rVV10 predicts that Sn2Sb2Te5 (P-3m1) has a C33 of 49.18 GPa, a C44 of 32.25 GPa and a ν (Hill average) of 0.243.
OFR2 predicts that Lu4O4HF3 (Pm) (remark: doubtful) has a CBM effective mass of 1.36 mₑ.
HISS predicts that Ni4PdW (F-43m) has a calculated energy gap of 0.00 eV.
PBEsol+SOC gives Ni2TiCoN (P4/mmm) (lattice fixed to that of CoPtNi2N) (remark: doubtful) a density of states within about 0.4 eV of the Fermi energy of 1.232 states/eV per atom, a largest local magnetic moment (spin contribution) of 0.799 μ_B and a magnitude of the largest atomic orbital magnetic moment of 0.036 μ_B.
DFT-r2SCAN predicts that Zn2NiRh (P4/mmm) has an intrinsic resistivity at 300 K of 4.3 μΩ cm.
PET-OMat-S (machine-learned potential) predicts that Ag3Ti5 (P-4m2) has a volume of 17.1 Å³/atom.
HISS gives BiY2O2 (I4/mmm) (+1.5% axial strain in the [100] direction) (remark: without LO-TO splitting) a top zone-centre optical mode of 551 cm⁻¹.
DFT-PBEsol gives L21 Co2MnGe (under biaxial strain of -1.5% in the (001) plane) a volume of 11.2 Å³/atom.
DFT-HSE06 predicts that SnLa2CaN (P4/mmm) has a B_0 of 71 GPa.
DFT-r2SCAN predicts that Ba2HfZrO6 (P4/mmm) (-0.8% biaxial strain in the (001) plane) has a minimum optical phonon frequency ω_min at the Γ point (imaginary modes negative) of 77.14 cm⁻¹, a lattice thermal conductivity at room temperature, averaged over x, y and z of 6.411 W/mK, a κ_ph(300 K) perpendicular to the c axis of 6.387 W/mK, a lattice thermal conductivity parallel to c (300 K) of 6.460 W/mK and a κ_l,avg (300 K, no isotope scattering) of 6.449 W/mK.
ωB97X gives Ga3InP4 (P3m1) (remark: doubtful: the run may have ended in a false, metastable or unconverged electronic or spin state) a calculated energy gap of 5.98 eV.
DFT-HSE06 gives InAg3Sr2 (Cm) an E_form of -0.32 eV/atom.
DFT-r2SCAN gives Na2AsPS4 (P1) (+1% axial strain in the [001] direction) a calculated energy gap of 1.79 eV.
PET-OMat-S (machine-learned potential) predicts that BP (boron phosphide) (P6_3/mmc) has a volume of 10.4 Å³/atom. As measured, BP (F-43m) has a volume of 11.68 Å³/atom (diffraction).
DFT-r2SCAN gives Sn2Si3Ge5 (R3m) an a-axis length of 4.082 Å, a unit-cell parameter c of 50.19 Å, a mass per unit volume of 4.709 g cm⁻³, an avg. NN distance r_NN of 2.443 Å, a smallest first-neighbour distance of germanium of 2.385 Å and a first-shell Ge bond distance (max.) of 2.649 Å.
DFT-PBEsol gives WTiGe (I4mm) a C13 of 123.1 GPa, a C33 of 375.8 GPa, a C44 of 99.63 GPa, a ħω_p (directional average) of 3.319 eV, an unscreened plasma energy in the basal plane of 3.019 eV and an ω_p ∥ c of 3.850 eV.
DFT-r2SCAN gives Zn3BeS4 (P-43m) an average electronic part of the relative permittivity of 5.317, an orientationally averaged refractive index in the long-wavelength limit of 2.306 and an extraordinary minus ordinary refractive index of 0.000.
DFT-r2SCAN gives Zn6S5Te (P3m1) an a-axis length of 3.893 Å, a unit-cell parameter c of 19.18 Å, a mass per unit volume of 4.485 g cm⁻³ and an avg. NN distance r_NN of 2.356 Å.
MACE-MPA-0 (machine-learned potential) gives Ge6STe5 (C2/m) a B_0 of 50 GPa.
DFT-HSE06 predicts that PtSrBaGe (R3m) has a volume of 37.0 Å³/atom.
TASK predicts that AgCsI2 (P4/nmm) has a hole effective mass (harmonic mean over directions) of 0.708 mₑ.
rSCAN gives CdZnGe2Bi4 (I-4) (under biaxial strain of -4.5% in the (001) plane) a density of states within about 0.2 eV of the Fermi energy of 0.102 states/eV per atom.
PBEsol+DMFT gives Mg2ZnY2Mn (I4mm) a maximum dynamically screened moment of a d shell in the paramagnetic state of 3.518 μ_B and an instantaneous d-shell moment (maximum over sites) of 3.625 μ_B.
DFT-r2SCAN gives LiY3Mg2 (P4/mmm) a volume of 27.3 Å³/atom.